Calculated properties

When AgIr3Ru2 (P4/mmm) is calculated with PBEsol, the second-order elastic constant C33 is 410.9 GPa, the second-order elastic constant C44 is 146.3 GPa, the Poisson's ratio from the Hill-averaged bulk and shear moduli is 0.270, the speed of sound (longitudinal, polycrystalline) is 5.403 km/s, the transverse sound velocity vt of the polycrystalline aggregate is 3.034 km/s and the Debye characteristic temperature from elastic data is 414.7 K.
We ran PBEsol on Pb2CdSnSe4 (R-3m) and found that its average volume per atom is 26.3 Å^3/atom.
When SnHgAg2S2Se2 (Fmm2) is calculated with HISS+SOC, the computed electronic band gap is 1.06 eV.
We ran vdW-DF2 on wurtzite InN (P63mc) (-2.4% [11-20] uniaxial strain, lateral dimensions fixed) (remark: without LO-TO splitting) and found that its highest Γ-point phonon frequency is 520 1/cm. Experimentally, InN (F-43m) has a highest zone-centre phonon of 457 cm⁻¹ (film, Raman scattering).
We ran LDA on BaZn3Al (I4mm) (remark: doubtful: it includes the strain energy of another functional's geometry) and found that its heat of formation is -0.15 eV atom⁻¹.
When BiAuCaSr (F-43m) is calculated with PBEsol (remark: without LO-TO splitting), the highest Γ-point phonon frequency is 148 1/cm.
We ran r2SCAN on In2Cu2AuPdZr2 (P-4m2) and found that its density of electronic states g(E) within roughly 0.2 eV on either side of the Fermi level is 0.211 states/eV per atom.
When Ag3NO3Se (R3c) is calculated with PBEsol, the average volume per atom is 14.7 Å^3/atom.
We ran LDA on Sc3SiO (P4/mbm) and found that its density of electronic states g(E) within roughly 0.4 eV on either side of the Fermi level is 0.644 states/eV per atom.
When Cd2SiGeP4 (I-4) is calculated with PBEsol, the speed of sound (longitudinal, polycrystalline) is 5.468 km/s, the transverse sound velocity vt of the polycrystalline aggregate is 2.985 km/s and the Debye characteristic temperature from elastic data is 356.2 K.
When α-GaCuO2 (+0.5% (10-10) biaxial strain) is calculated with PBEsol, the strain energy per atom is 0.673 meV/atom and the average of the two in-plane principal stresses (tension taken as positive) is 1.965 GPa.
We ran MACE-MPA-0 (machine-learned potential) on Ga2B4As3Bi3 (P3m1) and found that its bulk modulus B is 82 GPa.
When In5N3P2 (R-3m) is calculated with LDA (remark: doubtful), the density of electronic states g(E) within roughly 0.2 eV on either side of the Fermi level is 0.236 states/eV per atom.
We ran HSE06 on Cu2ZnSnS4 (I-42m) (+2.25% uniaxial strain along [100]) and found that its computed minimum vertical band gap is 1.201 eV, its strain energy per atom is 1.641 meV/atom and its uniaxial stress (tension positive) is 1.187 GPa.
We ran LAK on zincblende GaN (+3% (110) biaxial strain) and found that its strain energy per atom is 25.14 meV/atom and its average of the two in-plane principal stresses (tension taken as positive) is 11.61 GPa.
When LaHTeS (Pm) is calculated with MS1, the directional harmonic mean hole mass ⟨1/mh*⟩⁻¹ is 0.663 m_0.